Computed values

Crystal & Space group & Case & Functional & Remark & Result & observed \\
\hline
β-TeO$_3$ & - & -4.5% biaxial strain in the (11-20) plane & optB88-vdW & - & volume 11.5 Å³ per atom & unstrained TeO3 (R-3c): volume = 11.27 Å³/atom (diffraction) \\
Ti4NbCo5 & P4/mmm & - & DFT-PBEsol & - & volume 12.8 Å³ per atom & - \\
HgPbZn3S3Te2 & Cm & on the lattice of CdHgZn3S3Te2 & DFT-HSE06 & without LO-TO splitting & highest zone-center phonon frequency 337 cm⁻¹ & - \\
rhombohedral ordered Sc$_{0.5}$Al$_{0.5}$N & R-3m & -1.6% uniaxial strain along [11-20] & DFT-r2SCAN & - & theoretical band gap 1.14 eV & - \\
hexagonal VZr$_3$Hf$_2$N$_6$ & P-62m & - & DFT-PBEsol & - & elastic constant C13 130.5 GPa; elastic constant C33 551.9 GPa; elastic constant C44 114.7 GPa; largest spin moment on one atom 0.402 μB; Poisson's ratio (Hill average) 0.260; longitudinal speed of sound in a polycrystal 7.027 km/s & - \\
cubic CrBa$_2$SbO$_6$ & Fm-3m & +0.75% biaxial strain in the (111) plane & PET-OMat-S (machine-learned potential) & without LO-TO splitting & highest zone-center phonon frequency 700 cm⁻¹ & - \\
LaIBr2 & Cmc21 & - & optB88-vdW & - & lowest optical phonon at the zone centre (negative if imaginary) 48.04 cm⁻¹ & - \\
In4AlSb5 & R3m & - & DFT-PBEsol & - & volume 33.5 Å³ per atom & - \\